First-principles data

| crystal | symmetry | system | functional | remark | result | observed |
|---|---|---|---|---|---|---|
| Cd5ZnO6 | C2/m | interstitial Cu | a hydrogen-like model (on r2SCAN's band mass) | a hydrogen-like estimate | HSE06 donor ionization energy 0.00 eV | - |
| orthorhombic Zn₃NiLa₃ | Imm2, No. 44 | - | r²SCAN | - | mass per unit volume 6.52 g/cm^3; energy above the convex hull of competing phases 27 meV per atom; atomisation energy per atom 3.30 eV per atom; density of states at the Fermi energy 0.83 per eV per atom | - |
| rhombohedral Nb₃TiO₆ | R3̄, No. 148 | - | r²SCAN | - | mass per unit volume 5.37 g/cm^3; energy above the convex hull of competing phases -53 meV per atom; atomisation energy per atom 6.89 eV per atom | - |
| scheelite-type CaMoO4 | I41/a | - | HSE06 | - | computed lowest direct bandgap 5.07 eV; mass per unit volume 4.22 g/cm^3; energy above the convex hull of competing phases -148 meV per atom | band gap = 3.79 eV (tetragonal scheelite, powder, UV-vis diffuse reflectance), density = 4255 kg/m³ (tetragonal 4/m, single crystal) |
| Li2CaO2 | P-3m1 | gap: HSE06, wavelength: 589, thickness: 500 | r2SCAN with independent particles and HSE06's gap, at 589 nm | - | n at 589 nm (for ħω < direct E_g) 1.76; refractive-index anisotropy Δn at 589 nm (when below the direct energy gap) 0.004 | - |
| monoclinic Na₂CN₂ | C2/m, No. 12 | - | r2SCAN+rVV10 | - | crystal elongation from the Wulff construction 1.2; flatness of the Wulff polyhedron 1.021; Wulff area fraction of the main facet family 31 %; area-averaged γ of the equilibrium crystal shape (ECS) 0.48 J/m^2; formation energy of a 5 nm nanoparticle -0.553 eV per atom; sphericity Ψ of the equilibrium particle shape 0.84 | - |
| cubic Mg₃AgO₄ | Pm3̄m, No. 221 | - | r²SCAN | - | mass per unit volume 4.96 g/cm^3; energy above the convex hull of competing phases 110 meV per atom; atomisation energy per atom 4.58 eV per atom; density of states at the Fermi energy 0.12 per eV per atom | - |
| tetragonal ordered CaZr₀.₁₂₅Ti₀.₈₇₅O₃(121) | I4/m, No. 87 | - | r²SCAN | - | surface energy 1.23 J/m^2 | - |